Simulation summary

## AsB2Sb [R3m], external pressure of 2 GPa
PET-OMat-S (machine-learned potential) results
lattice thermal conductivity at 300 K, averaged over x, y and z: 268.3 W/(m K)
lattice thermal conductivity perpendicular to the c axis at 300 K: 310.0 W/(m K)
c-axis κ_lat at 300 K: 185.0 W/(m K)
κl,avg (300 K, no isotope scattering): 330.5 W/(m K)

## NiP4Si3 [I-42m], under biaxial strain of +1% in the (001) plane
PET-MAD-S 1.6+D3(BJ) (machine-learned potential) results
lattice thermal conductivity at 300 K, averaged over x, y and z: 27.23 W/(m K)
lattice thermal conductivity perpendicular to the c axis at 300 K: 28.50 W/(m K)
c-axis κ_lat at 300 K: 24.70 W/(m K)
κl,avg (300 K, no isotope scattering): 27.99 W/(m K)
measured: unstrained NiP4Si3 (I-42m): thermal conductivity 10 W/(m K) (polycrystal, 300 K, PPMS thermal transport option)

## Al2InN3 [P-3m1]
PET-MAD-S 1.6 (machine-learned potential) results
lattice thermal conductivity at 300 K, averaged over x, y and z: 10.88 W/(m K)
lattice thermal conductivity perpendicular to the c axis at 300 K: 11.07 W/(m K)
c-axis κ_lat at 300 K: 10.50 W/(m K)
κl,avg (300 K, no isotope scattering): 10.89 W/(m K)

## delafossite AgInO2 [R-3m], +2.4% biaxial strain in the (0001) plane
PET-MAD-S 1.6 (machine-learned potential) results
lattice thermal conductivity at 300 K, averaged over x, y and z: 11.95 W/(m K)
lattice thermal conductivity perpendicular to the c axis at 300 K: 10.69 W/(m K)
c-axis κ_lat at 300 K: 14.46 W/(m K)
κl,avg (300 K, no isotope scattering): 11.99 W/(m K)

## alpha-quartz O2Si [P3121]
PET-OMat-S+D3(BJ) (machine-learned potential) results
lattice thermal conductivity at 300 K, averaged over x, y and z: 8.137 W/(m K)
lattice thermal conductivity perpendicular to the c axis at 300 K: 6.000 W/(m K)
c-axis κ_lat at 300 K: 12.41 W/(m K)
κl,avg (300 K, no isotope scattering): 8.158 W/(m K)
measured: thermal conductivity 9 W/(m K) (quartz, typical rounded value), thermal conductivity 6.8 W/(m K) (α-quartz, single crystal, in the basal plane, 273 K), thermal conductivity 13 W/(m K) (quartz, single crystal, along c, approximate value)

## Al2PSb [P3m1], external pressure of 0.5 GPa
DFT-PBEsol results
remark: doubtful
lattice thermal conductivity at 300 K, averaged over x, y and z: 24.24 W/(m K)
lattice thermal conductivity perpendicular to the c axis at 300 K: 28.28 W/(m K)
c-axis κ_lat at 300 K: 16.16 W/(m K)
κl,avg (300 K, no isotope scattering): 24.52 W/(m K)

## NaNbSe2 [P63/mmc]
PET-MAD-S 1.6 (machine-learned potential) results
lattice thermal conductivity at 300 K, averaged over x, y and z: 9.575 W/(m K)
lattice thermal conductivity perpendicular to the c axis at 300 K: 12.20 W/(m K)
c-axis κ_lat at 300 K: 4.329 W/(m K)
κl,avg (300 K, no isotope scattering): 9.954 W/(m K)

## Mg2SSe [P-4m2]
PET-OMat-S (machine-learned potential) results
lattice thermal conductivity at 300 K, averaged over x, y and z: 16.50 W/(m K)
lattice thermal conductivity perpendicular to the c axis at 300 K: 17.82 W/(m K)
c-axis κ_lat at 300 K: 13.86 W/(m K)
κl,avg (300 K, no isotope scattering): 17.44 W/(m K)

## O6PbSb2 [P-31m], under biaxial strain of +1% in the (0001) plane
PET-MAD-S 1.6 (machine-learned potential) results
lattice thermal conductivity at 300 K, averaged over x, y and z: 4.859 W/(m K)
lattice thermal conductivity perpendicular to the c axis at 300 K: 6.232 W/(m K)
c-axis κ_lat at 300 K: 2.113 W/(m K)
κl,avg (300 K, no isotope scattering): 4.885 W/(m K)

## zinc blende AsGa [F-43m], [110]–[001] shear strain: +1.5%
PET-MAD-S 1.6 (machine-learned potential) results
lattice thermal conductivity at 300 K, averaged over x, y and z: 37.54 W/(m K)
κl,avg (300 K, no isotope scattering): 38.41 W/(m K)
measured: unstrained AsGa (F-43m): thermal conductivity 46 W/(m K) (300 K)

## half-Heusler NiSbY, under biaxial strain of +1.2% in the (001) plane
PET-OMAD-S (machine-learned potential) results
lattice thermal conductivity at 300 K, averaged over x, y and z: 7.261 W/(m K)
lattice thermal conductivity perpendicular to the c axis at 300 K: 7.036 W/(m K)
c-axis κ_lat at 300 K: 7.709 W/(m K)
κl,avg (300 K, no isotope scattering): 7.415 W/(m K)
measured: unstrained NiSbY (F-43m): thermal conductivity 2.3 W/(m K) (300 K, lattice part)

## wurtzite CdSe, under biaxial strain of -3% in the (0001) plane
PET-OMat-S (machine-learned potential) results
lattice thermal conductivity at 300 K, averaged over x, y and z: 6.945 W/(m K)
lattice thermal conductivity perpendicular to the c axis at 300 K: 6.024 W/(m K)
c-axis κ_lat at 300 K: 8.787 W/(m K)
κl,avg (300 K, no isotope scattering): 7.125 W/(m K)
measured: unstrained CdSe (P63mc): thermal conductivity 0.063 W/(cm K) (300 K); unstrained CdSe (hexagonal, P63mc): thermal conductivity 6.9 W/(m K) (single crystal, along c); unstrained CdSe (hexagonal, point group 6mm, P63mc): thermal conductivity 6.2 W/(m K) (single crystal, in the basal plane, 293 K)

## TeZn [F-43m]
PET-OMAD-S+D3(BJ) (machine-learned potential) results
lattice thermal conductivity at 300 K, averaged over x, y and z: 20.75 W/(m K)
κl,avg (300 K, no isotope scattering): 21.87 W/(m K)
measured: thermal conductivity 0.18 W/(cm K) (cubic, 300 K)

## Al2GaInN4 [I-4]
PET-OMAD-S (machine-learned potential) results
lattice thermal conductivity at 300 K, averaged over x, y and z: 50.06 W/(m K)
lattice thermal conductivity perpendicular to the c axis at 300 K: 52.18 W/(m K)
c-axis κ_lat at 300 K: 45.82 W/(m K)
κl,avg (300 K, no isotope scattering): 51.11 W/(m K)

## NaLi2Sb [Fm-3m]
PET-MAD-S 1.6+D3(BJ) (machine-learned potential) results
lattice thermal conductivity at 300 K, averaged over x, y and z: 6.274 W/(m K)
κl,avg (300 K, no isotope scattering): 6.628 W/(m K)

## HfNiSi [F-43m]
PET-OMat-S (machine-learned potential) results
remark: doubtful
lattice thermal conductivity at 300 K, averaged over x, y and z: 33.11 W/(m K)
κl,avg (300 K, no isotope scattering): 33.73 W/(m K)

## wurtzite SeZn, external pressure of 2 GPa
PET-OMat-S (machine-learned potential) results
lattice thermal conductivity at 300 K, averaged over x, y and z: 15.78 W/(m K)
lattice thermal conductivity perpendicular to the c axis at 300 K: 15.27 W/(m K)
c-axis κ_lat at 300 K: 16.79 W/(m K)
κl,avg (300 K, no isotope scattering): 16.54 W/(m K)
measured: SeZn (F-43m) at ambient pressure: thermal conductivity 18 W/(m K) (polycrystal, CVD); SeZn (cubic, F-43m) at ambient pressure: thermal conductivity 18 W/(m K) (single crystal); SeZn (sphalerite, F-43m) at ambient pressure: thermal conductivity 19 W/(m K)

## wurtzite AlN
PET-OMat-S (machine-learned potential) results
lattice thermal conductivity at 300 K, averaged over x, y and z: 267.7 W/(m K)
lattice thermal conductivity perpendicular to the c axis at 300 K: 274.9 W/(m K)
c-axis κ_lat at 300 K: 253.2 W/(m K)
κl,avg (300 K, no isotope scattering): 268.0 W/(m K)
measured: thermal conductivity 2.85 W/(cm K) (2H), thermal conductivity 180 W/(m K) (wurtzite, ceramic), thermal conductivity 180 W/(m K) (ceramic, sintered)

## dolomite-type C2CdMgO6
PET-MAD-S 1.6 (machine-learned potential) results
lattice thermal conductivity at 300 K, averaged over x, y and z: 6.068 W/(m K)
lattice thermal conductivity perpendicular to the c axis at 300 K: 6.258 W/(m K)
c-axis κ_lat at 300 K: 5.687 W/(m K)
κl,avg (300 K, no isotope scattering): 6.142 W/(m K)

## A-type La2O3, +1% uniaxial deformation along [11-20]
PET-MAD-S 1.6 (machine-learned potential) results
lattice thermal conductivity at 300 K, averaged over x, y and z: 2.929 W/(m K)
lattice thermal conductivity perpendicular to the c axis at 300 K: 3.118 W/(m K)
c-axis κ_lat at 300 K: 2.553 W/(m K)
κl,avg (300 K, no isotope scattering): 2.930 W/(m K)

## Si2N2O [Cmc21], +2% uniaxial strain along [010]
PET-OMat-S (machine-learned potential) results
lattice thermal conductivity at 300 K, averaged over x, y and z: 68.37 W/(m K)
κl,avg (300 K, no isotope scattering): 69.39 W/(m K)

## CdS2Zn [P-4m2], external pressure of 1 GPa
PET-MAD-S 1.6+D3(BJ) (machine-learned potential) results
lattice thermal conductivity at 300 K, averaged over x, y and z: 12.65 W/(m K)
lattice thermal conductivity perpendicular to the c axis at 300 K: 13.67 W/(m K)
c-axis κ_lat at 300 K: 10.60 W/(m K)
κl,avg (300 K, no isotope scattering): 13.52 W/(m K)

## delafossite CuGaO2 [R-3m], +2.4% uniaxial strain along [0001]
PET-OMat-S+D3(BJ) (machine-learned potential) results
lattice thermal conductivity at 300 K, averaged over x, y and z: 21.81 W/(m K)
lattice thermal conductivity perpendicular to the c axis at 300 K: 16.36 W/(m K)
c-axis κ_lat at 300 K: 32.70 W/(m K)
κl,avg (300 K, no isotope scattering): 22.14 W/(m K)

## 6H-SiC [P63mc], +3% uniaxial strain along [0001]
PET-OMat-S (machine-learned potential) results
lattice thermal conductivity at 300 K, averaged over x, y and z: 266.8 W/(m K)
lattice thermal conductivity perpendicular to the c axis at 300 K: 302.9 W/(m K)
c-axis κ_lat at 300 K: 194.6 W/(m K)
κl,avg (300 K, no isotope scattering): 297.1 W/(m K)
measured: unstrained SiC (6H, P63mc): thermal conductivity 4.9 W/(cm K) (298 K), thermal conductivity 4.9 W/(cm K) (in the basal plane, 298 K), thermal conductivity 273 W/(m K) (single crystal, along c, 300 K, semi-insulating)

## otavite (CCdO3) [R-3c], +0.75% uniaxial deformation along [0001]
PET-OMAD-S (machine-learned potential) results
lattice thermal conductivity at 300 K, averaged over x, y and z: 3.714 W/(m K)
lattice thermal conductivity perpendicular to the c axis at 300 K: 3.775 W/(m K)
c-axis κ_lat at 300 K: 3.590 W/(m K)
κl,avg (300 K, no isotope scattering): 3.751 W/(m K)

## calcite-type CMgO3
PET-MAD-S 1.6 (machine-learned potential) results
lattice thermal conductivity at 300 K, averaged over x, y and z: 16.71 W/(m K)
lattice thermal conductivity perpendicular to the c axis at 300 K: 16.47 W/(m K)
c-axis κ_lat at 300 K: 17.17 W/(m K)
κl,avg (300 K, no isotope scattering): 17.12 W/(m K)
measured: thermal conductivity 5.83 W/(m K) (magnesite), thermal conductivity 5.84 W/(m K) (magnesite, 293 K)

## rock salt ClNa
DFT-PBEsol results
lattice thermal conductivity at 300 K, averaged over x, y and z: 5.349 W/(m K)
κl,avg (300 K, no isotope scattering): 5.447 W/(m K)
measured: thermal conductivity 6.4 W/(m K) (300 K)

## CdMgS2 [P-4m2]
PET-OMAD-S (machine-learned potential) results
lattice thermal conductivity at 300 K, averaged over x, y and z: 9.597 W/(m K)
lattice thermal conductivity perpendicular to the c axis at 300 K: 10.66 W/(m K)
c-axis κ_lat at 300 K: 7.480 W/(m K)
κl,avg (300 K, no isotope scattering): 9.861 W/(m K)

## MgO2Zn [R-3m], under biaxial strain of -1.5% in the (11-20) plane
DFT-PBEsol results
remark: doubtful
lattice thermal conductivity at 300 K, averaged over x, y and z: 12.44 W/(m K)
c-axis κ_lat at 300 K: 10.44 W/(m K)
κl,avg (300 K, no isotope scattering): 12.81 W/(m K)

## zinc blende AlP [F-43m]
PET-MAD-S 1.6+D3(BJ) (machine-learned potential) results
lattice thermal conductivity at 300 K, averaged over x, y and z: 121.7 W/(m K)
κl,avg (300 K, no isotope scattering): 121.7 W/(m K)
measured: thermal conductivity 0.9 W/(cm K) (zincblende)

## Mg2Sb2Sr [P-3m1], under biaxial strain of +1% in the (0001) plane
PET-OMat-S+D3(BJ) (machine-learned potential) results
lattice thermal conductivity at 300 K, averaged over x, y and z: 6.468 W/(m K)
lattice thermal conductivity perpendicular to the c axis at 300 K: 6.610 W/(m K)
c-axis κ_lat at 300 K: 6.185 W/(m K)
κl,avg (300 K, no isotope scattering): 6.551 W/(m K)

## CLi2N2 [I4/mmm], [100]–[001] shear strain: +3.6%
PET-MAD-S 1.6 (machine-learned potential) results
lattice thermal conductivity at 300 K, averaged over x, y and z: 15.11 W/(m K)
lattice thermal conductivity perpendicular to the c axis at 300 K: 16.87 W/(m K)
c-axis κ_lat at 300 K: 11.60 W/(m K)
κl,avg (300 K, no isotope scattering): 15.38 W/(m K)